Co₃V (space group Pm-3m, #221), (001) biaxial strain, ε = +2.4% by r2SCAN => V/N 10.8 Å^3/atom; vs experimental value: unstrained Co3V (P6/mmm): volume = 11.21 Å³/atom (diffraction)
Al₂TiLa₃O₉ (space group P-3m1, #164), at 6 gigapascals by PET-OMat-S (machine-learned potential) => V/N 11.2 Å^3/atom
Ta5Nb3N6 (space group C2/m) by BEEF-vdW => V/N 12.0 Å^3/atom
AlAg₂ (space group Pnma, #62) by PET-OMat-S (machine-learned potential) => V/N 16.9 Å^3/atom
NbRb₃Te₄ (space group I-43m, #217) by PBEsol => V/N 41.2 Å^3/atom
MgPdRuGe2 (space group I-4m2) by r2SCAN => V/N 17.2 Å^3/atom
SrCaPd2CuGe3 (space group P1), +1% uniaxial strain along [001] by r2SCAN => V/N 20.2 Å^3/atom
NiLiRb₂F₆ (space group Fm-3m, #225) by SevenNet-0 (machine-learned potential) => V/N 14.4 Å^3/atom
Mo₂TaTe₆ (space group C2/m, #12) by r²SCAN+rVV10 => V/N 26.4 Å^3/atom
Chevrel-phase Mo₃Te₄, (11-20) biaxial strain, ε = -1.6% by r²SCAN0 => V/N 25.5 Å^3/atom; vs experimental value: unstrained Mo3Te4 (R-3): volume = 24.94 Å³/atom (293 K, diffraction)
4H-tin(IV) sulfide (space group P6₃mc, #186), at 2 gigapascals by r²SCAN+rVV10 => V/N 21.8 Å^3/atom
chromium monoboride (CrB) (space group P6₃/mmc, #194) by MS0 => V/N 8.9 Å^3/atom; vs experimental value: CrB (Cmcm): volume = 8.55 Å³/atom (diffraction)
GaZnRuIr (space group F-43m, #216), (110) biaxial strain, ε = +2% by r2SCAN => V/N 13.9 Å^3/atom
Pb3P2Se6 (space group P-3), -2% uniaxial strain along [1-100] by r2SCAN => V/N 28.7 Å^3/atom
Ni3AuCu2Sb2 (space group Amm2) by PBEsol => V/N 14.2 Å^3/atom
Tl₂AgMnTe₄ (space group I-42m, #121) by HSE06 => V/N 36.3 Å^3/atom